{"compound": "GaGeO3", "space_group": "P-31m, trigonal", "system": "N atom occupying an O lattice site", "method": "the study of a defect (r2SCAN, along one configuration coordinate)", "Huang–Rhys parameter S of the defect center": 18.1, "acceptor emission bandwidth at RT [eV]": 0.597}
{"compound": "calcium lanthanum sulphide", "space_group": "I-42d, tetragonal", "method": "DFT (r2SCAN)", "E_form [eV/atom]": -2.49}
{"compound": "YMn2GeC", "space_group": "Cmcm, orthorhombic", "method": "DFT (r2SCAN)", "γ (most stable face and termination) [J/m^2]": 1.36}
{"compound": "V2Cu3Sb4(11-20) surface", "space_group": "P6_3/mmc, hexagonal", "method": "DFT (r2SCAN)", "adsorption energy of intact H2O (r²SCAN) [eV]": -0.82}
{"compound": "Cs12Pb11ZnBr24Cl12", "space_group": "C2/m, monoclinic", "system": "spin polarization neglected", "method": "HSEsol", "E_form [eV/atom]": -1.47}
{"compound": "HfSe5", "space_group": "Cmcm, orthorhombic", "system": "neutral Se vacancy", "method": "r2SCAN+rVV10", "total magnetic moment change ΔM upon vacancy formation [μ_B]": 0.00}
{"compound": "Ga2GeO5", "space_group": "P-1, triclinic", "method": "hybrid DFT (HSE06)", "computed minimum direct band gap [eV]": 4.76, "computed band gap with SOC [eV]": 4.67}
{"compound": "BaLaCuS3(131) surface", "space_group": "Cmcm, orthorhombic", "method": "DFT (r2SCAN)", "specific surface energy [J/m^2]": 0.62}
{"compound": "ordered CdSe0.5S0.5", "space_group": "P3m1, trigonal", "method": "hybrid DFT (HSE06)", "net magnetic moment μ [μ_B/atom]": 0.00}
{"compound": "Rb2HgSnTe4(110) surface", "space_group": "I-42m, tetragonal", "method": "DFT (r2SCAN)", "ionisation energy [eV]": 3.44}
{"compound": "SrGa2Sb2O7(0001) surface", "space_group": "R32, rhombohedral", "method": "r2SCAN+rVV10", "specific surface energy [J/m^2]": 0.89}
{"compound": "ThCoGa", "space_group": "P-62m, hexagonal", "method": "DFT (r2SCAN)", "G [GPa]": 46, "E-modulus [GPa]": 122}
{"compound": "ordered CuInTe1.5S0.5", "space_group": "C2, monoclinic", "system": "Be interstitial", "method": "r2SCAN+rVV10, against HSE06's band edges", "donor energy level below the bottom of the conduction band [eV]": 0.52, "depth of the defect's deepest level from the nearer band edge [eV]": 0.47}
{"compound": "K3SiS3", "space_group": "C2/m", "method": "DFT (r2SCAN)", "bulk modulus [GPa]": 25}
{"compound": "Rh2Sn", "space_group": "Pnma, orthorhombic", "method": "DFT (r2SCAN)", "G [GPa]": 68, "E-modulus [GPa]": 183}
{"compound": "WSb2O6", "space_group": "Fmm2", "measured": "WSb2O6 (P-1): band gap = 2.38 eV (nanostructure, UV-vis absorption edge of a suspension)", "method": "hybrid DFT (HSE06)", "computed minimum direct band gap [eV]": 3.27, "computed band gap with SOC [eV]": 2.94}